When MgZn2O3 (alloy, P63mc) is measured, the band gap is 3.99 eV (film, optical transmission). When MgZn2O3 (P3m1) (at 20 GPa) is calculated with DFT (r2SCAN), the theoretical minimum vertical band gap is 1.984 eV.
We ran DFT (r2SCAN) on InAlB2P4 (Pmm2, orthorhombic) and found that its theoretical minimum vertical band gap is 0.701 eV.
We ran hybrid DFT (HSE06) on TaCoRh (C2/m) (-0.5% biaxial strain in the (001) plane) and found that its electronic DOS in a window of about ±0.2 eV centered on the Fermi energy is 0.405 states/eV per atom, its strain energy E_s is 1.055 meV per atom and its avg. in-plane stress (+ = tension) is -2.459 GPa.
When Cu3VSe3Te (R3m, rhombohedral) is calculated with DFT (PBEsol) (remark: without LO-TO splitting), the highest-frequency Γ mode without LO–TO splitting is 343 cm⁻¹.
When AcCuSeO6 (P312) is calculated with hybrid DFT (HSE06), the wavenumber of the lowest-lying optical phonon at the Brillouin zone centre (negative if imaginary) is 104.2 cm⁻¹.
We ran hybrid DFT (HSE06) on Zn2Al (I4/mmm) and found that its ΔH_f is 0.07 eV per atom.
Experiment gives Be4TeO7 (F-43m) a volume of 9.06 Å³/atom (diffraction). We ran DFT (PBEsol) on Be4TeO7 (F-43m) and found that its average volume per atom is 9.2 A^3/atom.
When C (Fd-3m) is measured, the electronic permittivity is 5.7 (diamond, from n squared) and the refractive index is 2.419 (diamond, visible). When C (graphite, P63/mmc) is measured, the size of the birefringence is 0.5 (single crystal). We ran DFT (LDA) on diamond (C) and found that its ⟨ε_∞⟩ is 5.793, its static refractive index n(0) averaged over directions is 2.407 and its signed birefringence (n_ε − n_ω) is 0.000.
We ran DD-PBE0 on YTlSe2 (P6_3/mmc, hexagonal) (-1% (0001) biaxial strain) and found that its theoretical minimum vertical band gap is 2.962 eV.
We ran PET-OMAD-S (machine-learned potential) on GaAlSb2 (Pmm2) and found that its average volume per atom is 28.8 A^3/atom.
We ran MS2 on VCo3Al2 (P4/mmm, tetragonal) (cell parameters taken from VCo3Ga2) and found that its theoretical E_g is 0.00 eV.
When BeHg3TeS3 (R3m, rhombohedral) (-2.4% uniaxial deformation along [1-100]) is calculated with DFT (r2SCAN) (remark: without LO-TO splitting), the highest-frequency Γ mode without LO–TO splitting is 520 cm⁻¹.
We ran DFT (PBEsol) on Sc2SbAsO6 (R3m, rhombohedral) (+1.6% (10-10) biaxial strain) and found that its strain energy E_s is 2.831 meV per atom and its avg. in-plane stress (+ = tension) is 1.940 GPa.
We ran HISS on MnGaGe (P4/nmm, tetragonal) (remark: doubtful) and found that its average volume per atom is 17.8 A^3/atom.
As measured, Zn2SnO4 (Fd-3m) has an electronic permittivity of 4.13 (film, optical reflectance) and a refractive index of 2. When Zn2SnO4 (I-42m, tetragonal) is calculated with DFT (PBEsol) (remark: doubtful), the ⟨ε_∞⟩ is 4.609 and the static refractive index n(0) averaged over directions is 2.147.
We ran DFT (PBEsol) on BaTeO3 (P2_1/m, monoclinic) and found that its bulk modulus B_0 is 49 GPa.
When BeAg2GeO4 (I-4, tetragonal) is calculated with SevenNet-0 (machine-learned potential), the ΔH_f is -1.36 eV per atom.
When Rb4I3BrF4 (Amm2, orthorhombic) (+1.5% uniaxial deformation along [001]) is calculated with r²SCAN+D3(BJ)-ATM, the average volume per atom is 29.2 A^3/atom.
We ran DFT (r2SCAN) on CsRbH4N2 (Pm, monoclinic) and found that its shortest bond length from H to its first coordination sphere is 1.024 angstrom and its first-shell H bond distance (max.) is 1.025 angstrom.
We ran DFT (PBEsol) on Mo2Ru2CN (Pm, monoclinic) and found that its electronic DOS in a window of about ±0.2 eV centered on the Fermi energy is 0.556 states/eV per atom, its Voigt–Reuss–Hill shear modulus is 139.6 GPa, its Young's modulus (Voigt–Reuss–Hill average) is 366.4 GPa, its intraband plasma frequency ω_p (isotropic average) is 3.300 eV, its directionally averaged resistivity–mean free path product is 16.22 10⁻¹⁶ Ω m² and its VRH Poisson's ratio is 0.312.
When Li2GeSe2Te (Imm2, orthorhombic) (-1.5% (001) biaxial strain) is calculated with SevenNet-0 (machine-learned potential), the average volume per atom is 26.0 A^3/atom.
We ran N12 on Sc3InGa2N6 (Pmmm) and found that its theoretical minimum vertical band gap is 0.593 eV.
When YMnFeAl2C (Pmmm, orthorhombic) is calculated with PET-OMat-S (machine-learned potential), the highest phonon frequency at q = 0 for the cell used in the calculation is 679.0 cm⁻¹.
We ran HLE16 on Mg2CdZnSe4 (Amm2) and found that its m_h* (harmonic average over directions) is 0.726 m_e.